DFT results

compound & symmetry & case & theory & remark & result & experiment \\
\hline
PbCu2O3 & Cmmm & at the lattice parameters of BaCu2O3 & r2SCAN & - & mean nearest-neighbour (NN) spacing 2.036 angstrom; average distance from the Pb site to its 8 nearest neighbors 2.783 angstrom & - \\
MgHgTe2 & P3m1 & - & PET-OMAD-S (machine-learned potential) & without LO-TO splitting & highest phonon wavenumber at q = 0 (without LO–TO splitting) 240 1/cm & - \\
ZnSnCl6 & R-3 & at the lattice parameters of CdSnCl6 & HSE06 & - & lowest zone-center optical phonon frequency (negative if imaginary) 13.66 1/cm & - \\
W2MoAl & Ama2 & - & r2SCAN & - & electron-phonon coupling constant λ 0.412; electron mean free path at 300 K 5.836 nm & - \\
zinc-blende ZnSe & F-43m & under uniaxial strain of +1.5% in the [111] direction & PBEsol & - & lowest zone-center optical phonon frequency (negative if imaginary) 204.6 1/cm; average lattice thermal conductivity at 300 K 18.35 W m⁻¹ K⁻¹; phonon thermal conductivity perpendicular to the c-axis at 300 K 18.01 W m⁻¹ K⁻¹; lattice thermal conductivity in the c direction at 300 K 19.04 W m⁻¹ K⁻¹; orientation-averaged phonon thermal conductivity at 300 K for isotopically pure material 19.29 W m⁻¹ K⁻¹ & unstrained ZnSe (F-43m): thermal conductivity 18 W/(m K) (300 K, CVD material), thermal conductivity 19 W/(m K) (300 K); unstrained ZnSe (cubic, F-43m): thermal conductivity 18 W/(m K) (single crystal) \\
Mg2LaPtGa & I4mm & - & rVV10 & - & volume 22.7 Å³/atom & - \\
Zr2N & I41/amd & +4.5% biaxial strain in the (001) plane & r2SCAN & - & density of states within about 0.2 eV of the Fermi energy 0.548 states/eV per atom; E_strained − E_unstrained 63.52 meV per atom; avg. in-plane stress (+ = tension) 12.13 GPa & - \\
La3AuGa2 & P4/mmm & - & HSE12 & without LO-TO splitting & highest phonon wavenumber at q = 0 (without LO–TO splitting) 134 1/cm & - \\
CsRbCd2P2 & P4mm & (001) in-plane biaxial strain of +1.6%, no out-of-plane cell relaxation & HSE06 & - & mean nearest-neighbour (NN) spacing 3.018 angstrom; minimum first-shell distance around P 2.744 angstrom; first-shell P bond distance (max.) 2.760 angstrom & - \\
IrRh3 & Pm-3m & - & r²SCAN+rVV10 & - & density of states within about 0.2 eV of the Fermi energy 1.195 states/eV per atom; ⟨v_F⟩ 5.172 10⁵ m/s; intraband plasma frequency ω_p (isotropic average) 9.671 eV; direction-averaged resistivity scaling figure of merit (ρ_0λ) 3.587 10⁻¹⁶ Ω m² & - \\
CsRb2Bi & Fm-3m & - & PBEsol & - & lowest zone-center optical phonon frequency (negative if imaginary) 38.46 1/cm & - \\
PbCO2Cl & C2/m & biaxial ε_∥ = -2%, (010) plane & PBEsol & - & E_strained − E_unstrained 3.992 meV per atom; avg. in-plane stress (+ = tension) -2.112 GPa & - \\
delta-GaSe & - & - & r²SCAN+D3(BJ) & - & a 3.755 angstrom; c 32.19 angstrom; theoretical density 5.027 g/cm³; mean nearest-neighbour (NN) spacing 2.443 angstrom; minimum first-shell distance around Se 2.456 angstrom; first-shell Se bond distance (max.) 2.456 angstrom & a = 3.755, c = 31.99 Å (δ, single crystal, X-ray diffraction); GaSe (phase not stated): density 5.03 g/cm³ (298 K) \\
black P & Cmce & +1.5% shear, axes [100] and [001] & rVV10 & - & lowest zone-center optical phonon frequency (negative if imaginary) 129.9 1/cm & - \\
LaAl4AgS8 & R3m & - & PBEsol & - & heat of formation -1.19 eV per atom & - \\
CoNi2Ag & R-3m & - & r²SCAN-L & - & density of states within about 0.2 eV of the Fermi energy 1.132 states/eV per atom; ⟨v_F⟩ 3.136 10⁵ m/s; near-E_F spin polarization -72.52 %; largest single-site spin moment (m_max) 1.834 Bohr magnetons & - \\